With PBEsol, we obtain for PbSnO3 (P4mm) a volume of 14 Å³/atom. As measured, PbSnO3 (Fd-3m) has a volume of 15.39 Å³/atom (diffraction).
With PBEsol, we obtain for LaTiNO$_{2}$ (#24) a volume of 12 Å³/atom.
With PET-OMat-S (machine-learned potential), we obtain for rock-salt BiSe (at a pressure of 1 GPa) a volume of 29 Å³/atom. Measurements on BiSe (Fm-3m) at ambient pressure find a volume of 26.87 Å³/atom (diffraction).
With PBEsol, we obtain for TaNb2WO8 (P-1) (-3% uniaxial strain along [010]) a volume of 11 Å³/atom.